* hexagonal LiO, under an applied pressure of 6 GPa: HSEsol computed E$_g$ 4.47 eV; vs experiment: LiO (P63/mmc) at ambient pressure: optical gap = 3.0 eV (powder, 295 K, UV/Vis diffuse reflectance)
* zinc-blende AlP, +2% axial strain in the [111] direction: GW (G₀W₀@PBE) computed E$_g$ 2.25 eV; vs experiment: unstrained AlP (F-43m): band gap = 2.52 eV
* PtCu3 (P-6m2): RPBE computed E$_g$ 0.00 eV; vs experiment: PtCu3 (disordered fcc (A1), Fm-3m): band gap = 0 eV (metallic, no gap)
* wurtzite CdSe (P6$_3$mc, No. 186), under an applied pressure of 1 GPa: AM05 computed E$_g$ 0.61 eV; vs experiment: CdSe (P63mc) at ambient pressure: band gap = 1.8 eV (0 K)
* rock-salt CaTe (Fm$\bar{3}$m, No. 225): PBEsol computed E$_g$ 1.31 eV; vs experiment: optical gap = 4.1 eV
* B1 PbS: HSE06 computed E$_g$ 0.85 eV; vs experiment: band gap = 0.41 eV (direct)
* potarite (PdHg) (P4/mmm): PBEsol computed E$_g$ 0.00 eV
* δ-Al$_3$Ni$_2$, +3% axial strain in the [0001] direction: r²SCAN computed E$_g$ 0.00 eV
* rock-salt AgBr (Fm$\bar{3}$m, No. 225), under an applied pressure of 2 GPa: GW (G₀W₀@PBE) computed E$_g$ 1.73 eV; vs experiment: AgBr (Fm-3m) at ambient pressure: band gap = 2.5 eV (powder, UV-vis diffuse reflectance)
* sphalerite-type CdTe, +1.5% biaxial strain parallel to (001): HSE06@PBE computed E$_g$ 1.35 eV; vs experiment: unstrained CdTe (zinc blende, F-43m): band gap = 1.47 eV (298 K)
* ZB InP, +2% biaxial strain parallel to (111): HSE06@PBE computed E$_g$ 1.00 eV; vs experiment: unstrained InP (cubic (-43m), F-43m): band gap = 1.35 eV
* B$_2$PSb (R3m, No. 160), +3% axial strain in the [0001] direction: PBE0@PBE computed E$_g$ 1.37 eV
* B3 OZn, +3% biaxial strain parallel to (111): HSE06@PBE computed E$_g$ 2.29 eV; vs experiment: unstrained OZn (zinc blende, F-43m): band gap = 3.27 eV
* Al$_2$As$_3$In (Imm2, No. 44): HSE06@PBE computed E$_g$ 1.81 eV
* Be$_2$STe (P$\bar{4}$m2, No. 115): GW (G₀W₀@PBE) computed E$_g$ 2.47 eV
* tetragonal Pt$_2$Si, under an applied pressure of 1.5 GPa: PBE computed E$_g$ 0.00 eV